When Cs3LiF4 (cesium lithium fluoride) (Pm-3m, cubic) is calculated with DFT (PBEsol), the K0 is 28 GPa.

When argutite (germanium(IV) oxide) (+1.5% (001) biaxial strain) is calculated with PBEsol on HSE06 bands with spin–orbit coupling, the electron mobility averaged over all directions at 300 K is 351.0 cm²/(V s), the average electron mobility μe parallel to the strain plane at 300 K is 311.6 cm²/(V s) and the cross-plane electron mobility (normal to the strained plane, 300 K) is 429.8 cm²/(V s).

We ran DFT (PBEsol) on PbFCl-type SrFCl and found that its calculated band gap is 5.73 eV.

When Al2SbP (R-3m, rhombohedral) is calculated with PET-OMAD-S (machine-learned potential), the cell volume per atom is 19.1 Å^3/atom.

When CsK2La3S6 (cesium potassium lanthanum sulfide) (C2/m, monoclinic) is calculated with DFT (PBEsol) (remark: doubtful), the electron band mass is 0.64 m₀.

When SrMoO4 (I41/a) is measured, the formation enthalpy is -370.3 kcal/mol (298 K). When scheelite-type strontium molybdate(VI) (I41/a, tetragonal) is calculated with DFT-LDA, the E_f is -2.87 eV atom⁻¹.

We ran DFT (PBEsol) on BaMg2As2 (barium magnesium arsenide) (C2/m, monoclinic) and found that its Debye temperature ΘD from the average sound velocity is 317.9 K.

When BeTaSi (beryllium tantalum silicide) (P63/mmc, hexagonal) is calculated with TPSS, the calculated band gap is 0.00 eV.

We ran HSE06 hybrid DFT on AlBP2 (P3m1, trigonal) (ε_[1-100] = +1.5%, uniaxial) and found that its calculated smallest valence-to-conduction band gap at the same k-point is 1.935 eV.

When hexagonal trilithium phosphide (P63/mmc, hexagonal) (+1% (11-20) biaxial strain) is calculated with WC, the calculated band gap is 0.61 eV.

When BaBr2 (barium dibromide) (Pnma, orthorhombic) (keeping the BaCl2 lattice) is calculated with DFT-LDA, the calculated band gap is 3.49 eV.

When AlN (aluminium nitride) (+1% (0001) biaxial strain) is calculated with PBE+D3(BJ), the electron band mass is 0.30 m₀.

We ran r2SCAN meta-GGA on GaAl2PSb2 (P3m1) and found that its calculated band gap is 0.57 eV.

When MoRu5 (P-6m2) is calculated with DFT (PBEsol), the mean density of states in a window of roughly ±0.2 eV centred on EF is 0.920 states/eV per atom, the isotropically averaged Drude plasma energy is 7.236 eV, the ωp (basal plane) is 7.497 eV, the ħω_p,c is 6.685 eV, the orientation-averaged ρλ product is 5.503 10⁻¹⁶ Ω m² and the basal-plane ρλ is 5.401 10⁻¹⁶ Ω m².

Experiment gives FeS2 (Pnnm) a density of 4.885 g/cm³ (marcasite, 298 K) and a = 4.445, b = 5.425, c = 3.386 Å (diffraction, on the paper's own axes). When marcasite ferrous disulfide (Pnnm, orthorhombic) is calculated with DFT (PBEsol), the volumetric mass density is 5.103 g/cc, the mean NN distance is 2.195 Å, the lattice parameter a is 4.370 Å, the b is 5.338 Å, the unit cell dimension c is 3.347 Å and the mean distance d_avg of the 3 nearest atoms from the S site is 2.206 Å.

When HfZrSiN3 (I4mm, tetragonal) is calculated with DFT (PBE) (remark: doubtful: it includes the strain energy of another functional's geometry), the E_f is -1.18 eV atom⁻¹.

In the lab, TiB2 (P6/mmm) at ambient pressure shows a C33 of 432 GPa (single crystal, dynamic resonance), a C44 of 263.2 GPa (single crystal, 300 K, rectangular parallelepiped resonance), a Poisson's ratio of 0.11 (polycrystal), a longitudinal speed of sound of 10.79 km/s (ceramic, sample density 4.36 g/cm3), a transverse speed of sound of 7300 m/s, or 7.3 km/s (ceramic, about 1% porous, ultrasonic) and a Debye temperature of 1024 K. When hexagonal titanium diboride (at a pressure of 5 GPa) is calculated with DFT (PBEsol), the C33 is 502.2 GPa, the C44 is 292.1 GPa, the isotropic Poisson ratio (VRH) is 0.126, the isotropic aggregate VP is 11.90 km s⁻¹, the polycrystalline transverse sound velocity is 7.782 km s⁻¹ and the Debye temperature ΘD from the average sound velocity is 1258 K.

When LiI (Fm-3m) is measured, the volume is 27.00 Å³/atom (diffraction). When wurtzite lithium iodide is calculated with DFT-LDA, the cell volume per atom is 29.9 Å^3/atom.

In the lab, unstrained Y (hcp, P63/mmc) shows a resistivity of 59.6 μΩ cm (298 K). We ran r2SCAN meta-GGA on hcp yttrium (P63/mmc, hexagonal) (+1.5% (11-20) biaxial strain) and found that its electrical resistivity at 300 K is 66.1 μΩ·cm.

We ran PET-OMAD-S (machine-learned potential) on D022 niobium trialuminide (remark: without LO-TO splitting) and found that its top zone-centre optical mode is 337 1/cm.

We ran r2SCAN meta-GGA on HfNb3N4 (hafnium niobium nitride) (P-6m2, hexagonal) (keeping the HfZr3N4 lattice) and found that its mean density of states in a window of roughly ±0.2 eV centred on EF is 0.351 states/eV per atom.

When LiTlGe (lithium thallium germanide) (F-43m, cubic) is calculated with PET-OMAD-S (machine-learned potential), the GH is 21.13 GPa, the E_VRH is 54.25 GPa, the C11 is 63.37 GPa, the C12 is 31.06 GPa, the C44 is 25.28 GPa and the isotropic Poisson ratio (VRH) is 0.284.

When SrCAs2 (R-3m, rhombohedral) is calculated with r2SCAN meta-GGA, the cell volume per atom is 34.1 Å^3/atom.

We ran r2SCAN meta-GGA on B2 MgY (Pm-3m, cubic) and found that its mean density of states in a window of roughly ±0.2 eV centred on EF is 1.147 states/eV per atom, its avg. Fermi velocity vF is 3.537 10⁵ m/s, its isotropically averaged Drude plasma energy is 4.176 eV and its orientation-averaged ρλ product is 11.69 10⁻¹⁶ Ω m².